Mg2ZnO3 [P-3m1] / HSE06@PBE / calculated direct gap Eg,dir 5.125 eV
Ga2AlP3 [C222], +3% biaxial strain in the (010) plane / PBE0@PBE / calculated electronic band gap 2.54 eV
MoGaAs [I4mm] / PW91 (remark: doubtful: it includes the strain energy of another functional's geometry) / formation enthalpy -0.17 eV atom⁻¹
ordered LiGa0.5Al0.5O2 [C2/m], (001) in-plane biaxial strain of +1% / PET-MAD-S 1.6 (machine-learned potential) / E_strained − E_unstrained 1.460 meV/atom / mean biaxial stress (tension positive) 2.720 GPa
ordered CuIn0.5Ga0.5O2 [P-3m1] / PBE (remark: without LO-TO splitting) / highest optical phonon frequency at Γ 691 cm-1
Sr2ZrTiO6 [Amm2], on the lattice of Ba2ZrTiO6 / PBEsol (remark: doubtful) / electron effective mass m* 0.84 m_0
CoCuSn2 [P-3m1], -1.5% biaxial strain in (11-20), no Poisson relaxation / PBEsol / calculated electronic band gap 0.00 eV
Fe2Co3Pt3 [P-4m2], (001) in-plane biaxial strain of -1.6% / PBE / electronic density of states near the Fermi level (within about 0.2 eV) 0.824 states/eV per atom / spin polarisation near the Fermi level -59.24 % / largest on-site spin moment 3.032 μ_B / E_strained − E_unstrained 6.873 meV/atom / mean biaxial stress (tension positive) -4.910 GPa
ordered NiHf0.5Ti0.5O3 [R3], (0001) in-plane biaxial strain of +0.8% / PET-OMat-S (machine-learned potential) / atomic volume 11.0 Å³/atom
LiGaSiO4 [C2/m] / PBEsol / frequency of the lowest Γ-point optical mode (negative values denote imaginary frequencies) 100.9 cm-1 / ⟨ε∞⟩ 3.439 / isotropically averaged refractive index n(λ → ∞) 1.854
ordered Sc0.75In0.125Al0.125N [Pmmm], uniaxial [100] strain of +0.75% / PBE / atomic volume 11.4 Å³/atom
AlB2-type TiB2 / PET-OMat-S (machine-learned potential) / G_Hill 247.1 GPa / Hill-averaged Young's modulus 556.4 GPa / c11 631.6 GPa / c12 76.52 GPa / c13 98.97 GPa / c33 442.1 GPa; vs experiment: shear modulus = 259 GPa (polycrystal, dynamic resonance), Young's modulus = 510 GPa (fiber), C11 = 690 GPa (single crystal), C12 = 56.5 GPa (single crystal, 300 K, rectangular parallelepiped resonance), C13 = 99 GPa (hexagonal), C33 = 439.3 GPa (single crystal)
Ta2O5 [Cmmm], +1% biaxial strain in (001), no Poisson relaxation / mBJ (remark: doubtful) / electron effective mass m* 0.55 m_0
cubic HgF2 / r2SCAN+D4 / G_Hill 19.32 GPa / Hill-averaged Young's modulus 54.69 GPa / maximum phonon frequency at Γ (simulation cell) 377.9 cm-1 / νH 0.415 / longitudinal wave velocity of the polycrystalline aggregate 3.780 km s⁻¹ / polycrystalline shear wave velocity 1.438 km s⁻¹
WVS2Se2 [P3m1] / LDA / electronic density of states near the Fermi level (within about 0.4 eV) 0.401 states/eV per atom / spin polarisation near the Fermi level -8.54 % / largest on-site spin moment 0.490 μ_B
ordered In0.25Ga0.75Se0.5S0.5 [P3m1], uniaxial [1-100] strain of -1.5% / r2SCAN+D4 / E_strained − E_unstrained 1.585 meV/atom / longitudinal stress in uniaxial tension (+) or compression (−) -1.389 GPa